Crystal & Symmetry & System & Functional & Remark & Result & expt. \\
\hline
ordered Ta$_{0.8}$Nb$_{0.2}$P & No. 187 & - & GGA-PBEsol & - & elastic tensor component C$_{44}$ 211.5 GPa; Poisson's ratio (Voigt–Reuss–Hill average) 0.246; aggregate compressional wave velocity V$_{P}$ 6.081 km/s; transverse sound velocity v$_{t}$ of the polycrystalline aggregate 3.529 km/s; Debye temperature derived from elastic moduli 467.7 K & - \\
BaSrO2 & R-3m & on the lattice of BaHgO2 & PBE+D3(BJ) & - & elastic tensor component C$_{44}$ -47.29 GPa & - \\
C$_{2}$MoV & No. 123 & fixed VNbC$_{2}$ cell & PET-MAD-S 1.6 (machine-learned potential) & - & elastic tensor component C$_{44}$ 106.2 GPa; Poisson's ratio (Voigt–Reuss–Hill average) 0.271; aggregate compressional wave velocity V$_{P}$ 7.555 km/s; transverse sound velocity v$_{t}$ of the polycrystalline aggregate 4.233 km/s; Debye temperature derived from elastic moduli 644.5 K & - \\
AlLa$_{6}$Mg & No. 123 & - & PET-OMAD-S (machine-learned potential) & - & elastic tensor component C$_{44}$ 13.93 GPa & - \\
ordered Hg$_{0.5}$Cd$_{0.5}$Se & No. 156 & - & Stillinger-Weber (force field) & - & elastic tensor component C$_{44}$ 22.25 GPa; Poisson's ratio (Voigt–Reuss–Hill average) 0.297; aggregate compressional wave velocity V$_{P}$ 3.492 km/s; transverse sound velocity v$_{t}$ of the polycrystalline aggregate 1.875 km/s; Debye temperature derived from elastic moduli 205.5 K & - \\
tetragonal O$_{2}$Zr & - & - & MACE-MPA-0+D3(BJ) (machine-learned potential) & - & elastic tensor component C$_{44}$ 13.38 GPa; Poisson's ratio (Voigt–Reuss–Hill average) 0.374; aggregate compressional wave velocity V$_{P}$ 6.628 km/s; transverse sound velocity v$_{t}$ of the polycrystalline aggregate 2.971 km/s; Debye temperature derived from elastic moduli 441.6 K & Poisson's ratio = 0.31 (tetragonal, TZP ceramic); O2Zr (phase not stated): longitudinal speed of sound = 7020 m/s, or 7.02 km/s (ceramic, sample density 5.70 g/cm3), transverse speed of sound = 3660 m/s (ceramic, sample density 5.70 g/cm3) \\
Ge$_{2}$SnZr & No. 156 & - & PET-OMAD-S (machine-learned potential) & - & elastic tensor component C$_{44}$ 20.59 GPa; Poisson's ratio (Voigt–Reuss–Hill average) 0.434 & - \\
MgSiO3 & R32 & - & rigid-ion Morse (force field) & - & elastic tensor component C$_{44}$ 46.14 GPa; Poisson's ratio (Voigt–Reuss–Hill average) 0.343; aggregate compressional wave velocity V$_{P}$ 9.271 km/s; transverse sound velocity v$_{t}$ of the polycrystalline aggregate 4.530 km/s; Debye temperature derived from elastic moduli 725.6 K & MgSiO3 (Pbca): Debye temperature = 732 K (single crystal, from elastic constants, mean sound speed from measured single-crystal elastic constants); MgSiO3 (orthorhombic): Poisson's ratio = 0.216 (single crystal, 298 K, Hill average from single-crystal elastic constants, Brillouin scattering); MgSiO3 (perovskite, Pnma): longitudinal speed of sound = 10.88 km/s (298 K), transverse speed of sound = 6.57 km/s (298 K, Brillouin scattering) \\
Pd & - & - & GGA-PBEsol & - & elastic tensor component C$_{44}$ 76.21 GPa & C44 = 71.2 GPa (fcc, 0 K) \\
FeNi$_{3}$Zr$_{2}$ & No. 166 & - & EAM (force field) & - & elastic tensor component C$_{44}$ 61.17 GPa; Poisson's ratio (Voigt–Reuss–Hill average) 0.304; aggregate compressional wave velocity V$_{P}$ 5.530 km/s; transverse sound velocity v$_{t}$ of the polycrystalline aggregate 2.936 km/s; Debye temperature derived from elastic moduli 410.2 K & - \\
HfSb$_{2}$SrTe$_{2}$ & No. 99 & - & PET-OMat-S (machine-learned potential) & - & elastic tensor component C$_{44}$ 18.43 GPa; Poisson's ratio (Voigt–Reuss–Hill average) 0.289; aggregate compressional wave velocity V$_{P}$ 3.206 km/s; transverse sound velocity v$_{t}$ of the polycrystalline aggregate 1.746 km/s; Debye temperature derived from elastic moduli 188.6 K & - \\
AsPRu$_{2}$Zr$_{2}$ & No. 174 & - & MACE-MPA-0 (machine-learned potential) & - & elastic tensor component C$_{44}$ 94.48 GPa & - \\
AuInS$_{2}$ & No. 156 & - & PET-MAD-S 1.6 (machine-learned potential) & - & elastic tensor component C$_{44}$ 3.08 GPa; Poisson's ratio (Voigt–Reuss–Hill average) 0.407 & - \\
As$_{2}$KMn$_{2}$ & No. 139 & - & MACE-MPA-0 (machine-learned potential) & not the ground state & elastic tensor component C$_{44}$ 20.58 GPa; Poisson's ratio (Voigt–Reuss–Hill average) 0.221; aggregate compressional wave velocity V$_{P}$ 3.595 km/s; transverse sound velocity v$_{t}$ of the polycrystalline aggregate 2.152 km/s; Debye temperature derived from elastic moduli 255.8 K & - \\
Al$_{3}$CoCu$_{3}$ & No. 160 & - & EAM (force field) & doubtful: it relaxed to a cell whose proportions differ from the given one's by over 8% & elastic tensor component C$_{44}$ 24.95 GPa & - \\
Ba2PTaO6 & P4/mmm & - & SevenNet-0 (machine-learned potential) & doubtful: it relaxed to a cell whose proportions differ from the given one's by over 8% & elastic tensor component C$_{44}$ 47.67 GPa; Poisson's ratio (Voigt–Reuss–Hill average) 0.274; aggregate compressional wave velocity V$_{P}$ 5.001 km/s; transverse sound velocity v$_{t}$ of the polycrystalline aggregate 2.791 km/s; Debye temperature derived from elastic moduli 377.8 K & - \\
GaMg$_{2}$P$_{4}$V & No. 82 & - & GGA-PBEsol & - & elastic tensor component C$_{44}$ 16.38 GPa; Poisson's ratio (Voigt–Reuss–Hill average) 0.397; aggregate compressional wave velocity V$_{P}$ 5.616 km/s; transverse sound velocity v$_{t}$ of the polycrystalline aggregate 2.324 km/s; Debye temperature derived from elastic moduli 280.3 K & - \\
In2GaN3 & P3m1 & - & GGA-PBEsol & - & elastic tensor component C$_{44}$ 50.80 GPa; Poisson's ratio (Voigt–Reuss–Hill average) 0.318; Vickers hardness H$_{V}$ from an empirical formula 9.198 GPa; aggregate compressional wave velocity V$_{P}$ 5.834 km/s; transverse sound velocity v$_{t}$ of the polycrystalline aggregate 3.016 km/s; Debye temperature derived from elastic moduli 416.0 K & - \\
AlIn$_{2}$N$_{4}$Y & No. 121 & - & PET-MAD-S 1.6 (machine-learned potential) & - & elastic tensor component C$_{44}$ 86.18 GPa; Poisson's ratio (Voigt–Reuss–Hill average) 0.339; aggregate compressional wave velocity V$_{P}$ 6.079 km/s; transverse sound velocity v$_{t}$ of the polycrystalline aggregate 3.004 km/s; Debye temperature derived from elastic moduli 409.9 K & - \\
luzonite-type Ga$_{0.75}$In$_{0.25}$P & - & - & GGA-PBEsol & - & elastic tensor component C$_{44}$ 58.74 GPa; Poisson's ratio (Voigt–Reuss–Hill average) 0.257; Vickers hardness H$_{V}$ from an empirical formula 6.911 GPa; aggregate compressional wave velocity V$_{P}$ 5.668 km/s; transverse sound velocity v$_{t}$ of the polycrystalline aggregate 3.242 km/s; Debye temperature derived from elastic moduli 386.6 K & - \\
Si$_{5}$Sn & No. 156 & - & GGA-PBE & - & elastic tensor component C$_{44}$ 44.45 GPa & - \\
PTa & No. 109 & fixed TaAs cell & GGA-PBE & - & elastic tensor component C$_{44}$ 92.73 GPa; Poisson's ratio (Voigt–Reuss–Hill average) 0.206; aggregate compressional wave velocity V$_{P}$ 5.001 km/s; transverse sound velocity v$_{t}$ of the polycrystalline aggregate 3.044 km/s; Debye temperature derived from elastic moduli 384.6 K & - \\
NaLuBiI & P4/mmm & - & MACE-MPA-0 (machine-learned potential) & - & elastic tensor component C$_{44}$ 13.07 GPa; Poisson's ratio (Voigt–Reuss–Hill average) 0.273; aggregate compressional wave velocity V$_{P}$ 2.925 km/s; transverse sound velocity v$_{t}$ of the polycrystalline aggregate 1.636 km/s; Debye temperature derived from elastic moduli 171.5 K & - \\
N$_{2}$ScY & No. 123 & - & GGA-PBE & - & elastic tensor component C$_{44}$ 138.4 GPa & - \\
GaGe & No. 216 & fixed SnGe cell & GGA-PBEsol & - & elastic tensor component C$_{44}$ 11.54 GPa & - \\
fcc H$_{2}$Nb & - & - & GGA-PBE & - & elastic tensor component C$_{44}$ 89.28 GPa; Poisson's ratio (Voigt–Reuss–Hill average) 0.303; aggregate compressional wave velocity V$_{P}$ 6.576 km/s; transverse sound velocity v$_{t}$ of the polycrystalline aggregate 3.496 km/s; Debye temperature derived from elastic moduli 584.5 K & - \\
C$_{3}$GeSn$_{4}$ & No. 115 & - & PET-OMAD-S (machine-learned potential) & - & elastic tensor component C$_{44}$ 63.27 GPa; Poisson's ratio (Voigt–Reuss–Hill average) 0.290; Vickers hardness H$_{V}$ from an empirical formula 7.314 GPa; aggregate compressional wave velocity V$_{P}$ 5.012 km/s; transverse sound velocity v$_{t}$ of the polycrystalline aggregate 2.724 km/s; Debye temperature derived from elastic moduli 341.8 K & - \\
cinnabar HgTe & - & - & GGA-PBEsol & - & elastic tensor component C$_{44}$ 18.33 GPa; Poisson's ratio (Voigt–Reuss–Hill average) 0.296; aggregate compressional wave velocity V$_{P}$ 2.380 km/s; transverse sound velocity v$_{t}$ of the polycrystalline aggregate 1.282 km/s; Debye temperature derived from elastic moduli 137.2 K & HgTe (F-43m): Poisson's ratio = 0.35 (290 K, Hill average from single-crystal stiffnesses), longitudinal speed of sound = 2.76 km/s (298 K), Debye temperature = 138 K \\
BaO$_{6}$SrTa$_{2}$ & No. 123 & - & PET-OMat-S (machine-learned potential) & - & elastic tensor component C$_{44}$ 50.51 GPa & - \\
Ga$_{5}$InN$_{6}$ & No. 123 & - & GGA-PBEsol & - & elastic tensor component C$_{44}$ 176.0 GPa; Poisson's ratio (Voigt–Reuss–Hill average) 0.240; aggregate compressional wave velocity V$_{P}$ 7.170 km/s; transverse sound velocity v$_{t}$ of the polycrystalline aggregate 4.196 km/s; Debye temperature derived from elastic moduli 642.1 K & - \\
AlGaN$_{3}$Sc & No. 156 & - & PET-MAD-S 1.6 (machine-learned potential) & - & elastic tensor component C$_{44}$ 124.2 GPa & - \\
Al$_{2}$NP & No. 160 & - & MACE-MPA-0+D3(BJ) (machine-learned potential) & - & elastic tensor component C$_{44}$ 52.39 GPa & - \\